{"compound": "Ni2Ti2N3F3", "space_group": "R3", "system": "-2% biaxial strain in the (0001) plane", "method": "DFT (PBE)", "lattice constant a [Å]": 5.069, "lattice constant c [Å]": 15.11, "density [g/cm³]": 4.623, "mean distance to the nearest neighbour [Å]": 1.950, "shortest distance from Ti to its first shell of neighbours [Å]": 1.903, "longest distance from Ti to its first shell of neighbours [Å]": 2.078}
{"compound": "PbHg4SiP4", "space_group": "Amm2", "method": "DFT (PBEsol)", "remark": "doubtful", "density of states within about 0.2 eV of the Fermi level [states/eV per atom]": 0.305}
{"compound": "AlGa2BN4", "space_group": "Pm", "system": "ε_biax = -1% in the (001) plane", "method": "HSE06@PBE", "computed smallest direct gap [eV]": 3.697}
{"compound": "C", "space_group": "Fd-3m", "method": "AIREBO (force field)", "remark": "doubtful: it includes the strain energy of another functional's geometry", "energy relative to the P63/mmc structure [meV/atom]": -3.54}
{"compound": "K3NbO8 (potassium niobium oxide)", "space_group": "I-42m", "method": "DFT-LDA", "remark": "doubtful: it includes the strain energy of another functional's geometry", "formation energy [eV/atom]": -1.68}
{"compound": "LuZnTlC2", "space_group": "P-4m2", "method": "SevenNet-0 (machine-learned potential)", "bulk modulus [GPa]": 82}
{"compound": "beta-Si3N4", "space_group": "P63/m", "system": "[0001] axis strained uniaxially by +1.5%", "method": "PBE+D3", "hole mass (harmonic mean over directions) [m_e]": 0.967}
{"compound": "HfZrTi2O8 (hafnium zirconium titanium oxide)", "space_group": "I-4", "method": "MACE-MPA-0+D3(BJ) (machine-learned potential)", "volume [Å³/atom]": 10.8}
{"compound": "SnZr2CGe2", "space_group": "I-4m2", "system": "-4.5% biaxial strain in the (001) plane", "method": "DFT (PBE)", "computed band gap [eV]": 0.00}
{"compound": "CdZnS2 (cadmium zinc sulfide)", "space_group": "P3m1", "method": "PET-OMat-S (machine-learned potential)", "volume [Å³/atom]": 23.1}
{"compound": "HfLu2SiO7", "space_group": "Cm", "method": "mBJ", "remark": "doubtful", "hole mass (harmonic mean over directions) [m_e]": 2.574}
{"compound": "LuN (lutetium nitride)", "space_group": "Fm-3m", "measured": "volume 13.53 Å³/atom (diffraction)", "method": "PBE+D3(BJ)", "volume [Å³/atom]": 13.2}